PET-OMAD-S (machine-learned potential) run on Hf₄Si₃Ge (P2/m) finished: shear modulus (VRH average) = 52.05 GPa, polycrystalline Young's modulus (Hill) = 137.5 GPa
DFT (PBE) run on MnGa₂Ge (P4₂/mnm) finished: volume per atom = 16.6 Å^3/atom
HSE06 hybrid DFT run on SnGe2SiO8 (Cmm2) finished: theoretical bandgap energy = 3.69 eV
revPBE run on KGaF₄ (I4̄m2) finished: volume per atom = 19.4 Å^3/atom; vs experiment: KGaF4 (Pnma): volume = 14.56 Å³/atom (diffraction)
DFT (PBEsol) run on ZrTi3NbN5 (I4mm), +1.2% biaxial strain in the (001) plane finished: volume per atom = 10.3 Å^3/atom
DFT-LDA run on GaBP2 (P-6m2) finished: shear modulus (VRH average) = 29.40 GPa, polycrystalline Young's modulus (Hill) = 75.46 GPa, c11 = 265.8 GPa, c12 = 131.0 GPa, c13 = 5.22 GPa
DFT (PBE) run on Sr2HfSnO6 (Fm-3m) finished: volume per atom = 14.1 Å^3/atom
GLLB-SC run on GaAl2As3 (Imm2), at 4.5 GPa finished: directional harmonic mean hole mass ⟨1/m_h*⟩⁻¹ = 0.248 m0
DFT (PBE) run on SnO2 (I4/m), +1.6% uniaxial strain along [001], other dimensions held finished: ⟨d_NN⟩ = 2.090 Å, shortest Sn–neighbor distance in the first coordination shell = 2.077 Å, first-shell Sn bond distance (max.) = 2.137 Å
revPBE run on NiAsS3, sheet, on the lattice of NiPS3 (remark: doubtful) finished: ionization potential = 5.09 eV
SCAN run on MnNiP (P6̄2m) finished: theoretical bandgap energy = 0.00 eV
DFT (PBE) run on HfZrGe₂O₈ (I4̄), biaxially strained by +1.6% in the (001) plane finished: out-of-plane strain ε_⊥ for the (001) orientation = -1.344 %
r2SCAN meta-GGA run on CdSb (P4/mmm), with the lattice vectors of InSb finished: D(E) averaged from about 0.2 eV below to about 0.2 eV above E_F = 0.478 states/eV per atom
PET-MAD-S 1.6 (machine-learned potential) run on Na₂MgF₄ (I4/mmm) finished: volume per atom = 12.4 Å^3/atom
DFT (PBEsol) run on rock-salt MgS (Fm-3m) finished: B_0 = 79 GPa; vs experiment: bulk modulus = 78.9 GPa
HSE06 hybrid DFT run on ZrPtS₄ (P2/m), biaxially strained by -0.8% in the (100) plane finished: theoretical minimum direct band gap = 1.667 eV
HSE06@PBE run on spinel CdY₂Se₄, +2.25% shear deformation between [110] and [001] finished: theoretical minimum direct band gap = 1.434 eV
HSE06+D3(BJ) run on cubic CsPbBr₃ finished: theoretical bandgap energy = 2.09 eV
Stillinger-Weber (force field) run on HgZnSeTe (R3m) finished: wavenumber of the lowest-lying optical phonon at the Brillouin zone centre (negative if imaginary) = 57.66 cm⁻¹
GW (G0W0 from PBE) run on YTaO4 (P-4m2) finished: theoretical bandgap energy = 3.82 eV; vs experiment: YTaO4 (phase not stated): optical gap = 5.1 eV (absorbance spectrum)
DFT (PBE) run on Cd5ZnSSe5 (Cm), +2.4% uniaxial strain along [010] finished: electron effective mass = 0.06 m0
DFT (PBE) run on Pb2ZrTiO6 (P4mm), -1.5% biaxial strain in the (001) plane finished: E_strained − E_unstrained = 1.962 meV per atom, average in-plane stress (tensile positive) = -1.346 GPa
PBE+D3(BJ) run on NbPBr (P6̄m2) (remark: doubtful) finished: D(E) averaged from about 0.2 eV below to about 0.2 eV above E_F = 0.397 states/eV per atom
PET-OMat-S+D3(BJ) (machine-learned potential) run on BiSb₅Te₉, isolated sheet, uniaxially strained in-plane by +2%, normal to a shortest lattice vector, remaining dimensions unchanged finished: E_strained − E_unstrained = 2.087 meV per atom, σ_2D (uniaxial, tensile positive) = 1.011 N/m
DFT (PBE) run on Ga₂S₂Se (Imm2), biaxially strained by +1.2% in the (100) plane finished: unit cell dimension a = 3.744 Å, unit-cell edge length b = 11.77 Å, cell length c = 5.563 Å, mass density = 3.828 g/cm³, ⟨d_NN⟩ = 2.370 Å, shortest Ga–neighbor distance in the first coordination shell = 2.369 Å
revPBE run on MoSSe, isolated sheet (remark: doubtful) finished: ionization potential = 5.15 eV
DFT (PBE) run on In₂Al₈P₅Sb₅ (Cm), +1.5% strain applied along the [010] axis finished: volume per atom = 26.3 Å^3/atom
DFT (PBEsol) run on CdMnSeTe (R3m), moments aligned ferromagnetically finished: volume per atom = 29.0 Å^3/atom
SCAN run on Al₃SbPAs (P3m1) finished: theoretical bandgap energy = 0.82 eV
revPBE run on LiNbS₃ (R3̄c), under 16 GPa (remark: doubtful) finished: D(E) averaged from about 0.2 eV below to about 0.2 eV above E_F = 0.106 states/eV per atom
DFT-LDA run on InAlBi₂ (R3̄m) finished: enthalpy of formation = 0.08 eV per atom
DFT (PBEsol) run on Fe₂Co₃Ni₃ (P4mm), biaxially strained by +1.5% in the (001) plane finished: theoretical bandgap energy = 0.00 eV